First-principles data

| Crystal | Symmetry | Theory | Result | measured |
|---|---|---|---|---|
| K3AgCu2Cl8 | C2/m | r2SCAN+SOC | Cu orbital moment for magnetization along the b axis 0.034 Bohr magnetons; local orbital moment on Cu with [−0.63 0 1] as the spin quantisation axis 0.033 Bohr magnetons | - |
| CdV3O7 | Pnma | HSE06 | theoretical E_gap 3.42 eV | - |
| Cs3PtO4 | I4/mmm | r2SCAN | convex hull distance ΔE_hull 0.0 meV/atom; cohesive energy 3.60 eV atom⁻¹; theoretical density 5.93 g/cm^3; formation energy per atom including spin-orbit coupling -1.218 eV atom⁻¹ | - |
| Sc6Co5Ru | Immm | r2SCAN | (ρλ)_max (worst transport axis) 46.5 ×10⁻¹⁶ Ω m² | - |
| rocksalt erbium antimonide | - | r2SCAN+rVV10 | ΔEf -1.35 eV atom⁻¹ | formation enthalpy = -218 kJ/mol (direct-reaction calorimetry) |
| Ta3SiC | Cmcm | r2SCAN | plasma frequency 3.94 eV; root-mean-square Fermi velocity 4.55 ×10⁵ m/s; ρλ 16.1 ×10⁻¹⁶ Ω m²; plasma frequency along the direction where it is lowest 3.27 eV; highest plasma frequency ωp in any direction 4.91 eV; resistivity–mean free path product along the best axis 12.7 ×10⁻¹⁶ Ω m² | - |
| Sb3Br2F16 | C2/c | r2SCAN+rVV10 | convex hull distance ΔE_hull 2 meV/atom; cohesive energy 3.39 eV atom⁻¹; theoretical density 4.10 g/cm^3; formation energy per atom including spin-orbit coupling -2.172 eV atom⁻¹ | Sb3Br2F16 (phase not stated): density = 3.68 g/cm³ (X-ray density, single crystal X-ray diffraction) |
| C28H26CuN4O6 | P-1 | HSE06 | theoretical Eg (direct) 4.15 eV | - |
| Mg8NiCu2 | C2/m | r2SCAN | ratio of absorption cross-section to particle volume for a small sphere suspended in water at wavelengths of 400 to 700 nm 11 μm²/μm³; ratio of absorption cross-section to particle volume for a small sphere suspended in water at wavelengths of 700 to 1350 nm 3.3 μm²/μm³ | - |
| AgSb4Te7 | P-3m1 | r2SCAN+rVV10 | single-crystal elastic constant C11 66.2 GPa; single-crystal elastic constant C12 25.2 GPa; single-crystal elastic constant C13 22.4 GPa; single-crystal elastic constant C33 37.7 GPa; single-crystal elastic constant C44 13.3 GPa; single-crystal elastic constant C14 4.3 GPa | - |
| MgNi4Ga3 | R-3m | r2SCAN | mean atomic volume 12.3 Å³ per atom | - |
| Fr3AuPo | P63/m | r2SCAN+rVV10 | mean net atomic charge of Fr from Bader analysis 0.69 e; mean net atomic charge of Au from Bader analysis -0.68 e; mean net atomic charge of Po from Bader analysis -1.39 e | - |
| Tl3TiOF5 | P1 | r2SCAN | occupation n_2p per O atom 4.7; VBM-referenced center of mass of the occupied O 2p partial DOS -1.44 eV; occupation n_2p per F atom 5.6; VBM-referenced center of mass of the occupied F 2p partial DOS -3.21 eV | - |
| neptunium trichloride (NpCl3) | P63/m | r2SCAN+U | Np local moment 3.78 Bohr magnetons | - |
| Sc5CuAl4 | P4/mmm | r2SCAN | average QTAIM atomic volume of Sc 12.5 Å3; average QTAIM atomic volume of Cu 21.6 Å3; average QTAIM atomic volume of Al 26.2 Å3 | - |
| Cs3Mg2HgF9 | P-3m1 | r2SCAN | average electron effective mass 0.93 m_0 | - |
| WIrZn | P4/nmm | r2SCAN | shear modulus G 104 GPa; elastic modulus (E) 270 GPa; negative ratio of transverse to axial strain 0.29; theoretical density 16.8 g/cm^3; modulus of hydrostatic compression 209 GPa; elastic anisotropy index Aᵁ 0.64 | - |
| C8H8CoN4O2S2 | P21/c | r2SCAN+rVV10 | ∂Eg/∂p -16.0 meV/GPa; theoretical volumetric deformation potential of the energy gap 0.27 eV; theoretical direct band gap deformation potential ∂Eg,dir/∂ln V 0.27 eV; volume dependence of the magnetic moment, ∂ln m/∂ln V -0.03; modulus of hydrostatic compression 17.1 GPa | - |
| HgBePO4 | Pna21 | r2SCAN | mean net atomic charge of Hg from Bader analysis 0.69 e; mean net atomic charge of Be from Bader analysis 1.77 e; mean net atomic charge of P from Bader analysis 3.90 e; mean net atomic charge of O from Bader analysis -1.59 e | - |
| K3Bi2PaO9 | P-3m1 | r2SCAN | electron effective mass in the ab plane 0.19 m_0; c-axis electron effective mass 0.90 m_0 | - |
| Mg6PdSn2 | P-62m | r2SCAN | mean atomic volume 21.3 Å³ per atom | - |
| La2Ni3RuSi4 | P-4m2 | r2SCAN | average interband ε₂ between 800 and 2500 nm 35 | - |
| Y3MnGa3 | C2/m | r2SCAN | ΔEf -0.65 eV atom⁻¹ | - |
| Ti3Ni3N | Fd-3m | r2SCAN | single-crystal elastic constant C11 390 GPa; single-crystal elastic constant C12 129 GPa; single-crystal elastic constant C44 98.8 GPa | - |